Computed values

With r2SCAN, we obtain for Nd₆Zn₅ (I4/mmm, #139) an atomic volume of 26 Å3/atom. With r2SCAN, we obtain for a CrB-type HfAl(130) slab (Cmcm, #63) a surface formation energy of 2.0 J m-2. With HSE06, we obtain for CaPbTi₂O₆ (Amm2, #38) a magnetic moment per atom of 0.0 μB/atom. Calculations on RuN₂ (Pnnm, #58) with r2SCAN yield a formation energy per atom of 0.3 eV/atom. With AMSET without the carriers' screening of phonons (r²SCAN's bands fitted to HSE06's, with spin-orbit coupling), we obtain for Ga₄Te₃ (Pnnm, #58) a polar optical phonon (POP) fraction of intrinsic hole scattering at 600 K of 94 %, a ratio of the maximum p-type power factor along the best axis to the worst-axis power factor at the same carrier concentration (AMSET, 600 K) of 6.5, a peak thermoelectric power factor (PF) for holes along the most favorable axis calculated with AMSET at 600 K of 11.8 μW/(cm K²), an electrical conductivity σ computed with AMSET for 10¹⁹ cm⁻³ hole doping at 600 K of 116 S/cm and a μp from AMSET at 600 K and 10¹⁹ holes/cm³ of 72 cm2/V·s. With r2SCAN, we obtain for GaRuO₄ (P2₁/c, #14) a formation energy per atom of -1.5 eV/atom. With G0W0@r²SCAN, we obtain for RbHfSe₂ (P3̄m1, #164) a Fermi-level band narrowing in r2SCAN-based single-shot GW of 2 %, an occupied quasiparticle bandwidth from one-shot GW on r2SCAN of 0.82 eV and a quasiparticle residue ZF at the Fermi surface in G₀W₀ starting from r2SCAN of 0.64. With r2SCAN, we obtain for La₈Ge₅Te (I4̄, #82) an elastic shear modulus of 27 GPa and an elastic modulus of 68 GPa. With an independent-particle absorption spectrum (r²SCAN, shifted to HSE06's gap), we obtain for Nd3NS3 (Pnma) (remark: 4f levels left out) a calculated absorption onset offset E_onset − Eg of 0.66 eV, a Δn at 589 nm of 0.014 and a real refractive index (589 nm) of 2.77. With r²SCAN+U, we obtain for rhombohedral perovskite LaCuO₃ a maximum local moment m_max of 0.79 μB, a saturation magnetization of 0.00 T and a ferromagnetic stabilization energy relative to the lowest competing magnetic order of -184 meV per magnetic atom. Calculations on BiInS (C2/m, #12) with vdW-DF-cx yield a magnetic moment per atom of 0.0 μB/atom. With r2SCAN, we obtain for NbNiAs (Pnma, #62) an elastic shear modulus of 79 GPa and an elastic modulus of 209 GPa. With HSE06, we obtain for InSbSe (Pm, #6) a calculated band gap of 1.4 eV. With r2SCAN, we obtain for cubic AlP a ρ of 2.34 g/cm3, a signed distance to the hull of all other phases (positive above) of -587 meV per atom and a cohesive energy Ec of 4.23 eV/atom. When it is measured, the density is 2.4 g/cm³ (cubic, 300 K) and the cohesive energy is 186.85 kcal/mol (sphalerite, heat of atomization from formation and evaporation heats). With r2SCAN, we obtain for ordered MgSe₀.₅S₀.₅ (P4̄m2, #115) a lattice thermal conductivity along the most conductive direction at 300 K (BTE, r2SCAN) of 22.04 W/mK. Calculations on SrCaZn (Pnma, #62) with r2SCAN yield an atomic volume of 34 Å3/atom. With r2SCAN, we obtain for Zr₆In₂N (Fm3̄m, #225) a ρ of 7.19 g/cm3, a signed distance to the hull of all other phases (positive above) of 79 meV per atom, a cohesive energy Ec of 5.49 eV/atom and a total density of states (TDOS) at EF of 0.92 per eV per atom. Calculations on Ag₂CdSiS₄ (I4̄2m, #121) with DD-RSH-CAM with spin-orbit coupling yield a calculated band gap of 2.6 eV. Experiment gives Ag2CdSiS4 (Pmn21) a band gap of 2.56 eV (powder, diffuse reflectance). Calculations on Ba₆Bi₃O₂ (I4/mmm, #139) with r²SCAN+rVV10, for the best-conducting or the mean polarisation yield an energy of the lowest-lying plasmon mode for the most conducting or the mean polarization of 1.01 eV. Calculations on TbAlH₆ (R3̄, #148) with HSE06 (remark: 4f levels left out) yield a calculated band gap of 3.1 eV. With r2SCAN, we obtain for Ga₂Si₂O₇ (P2₁/c, #14) a static dielectric constant of 8. With r²SCAN+U, we obtain for Sr5Cr5O14 (R-3m) an atomic volume of 13 Å3/atom. With r2SCAN, we obtain for NdBiO₂Br₂ (P4mm, #99) (remark: 4f moments left out) a magnetic moment per atom of 0.0 μB/atom. With r2SCAN, we obtain for GaZr₃N₄ (Pm3̄m, #221) an atomic volume of 12 Å3/atom.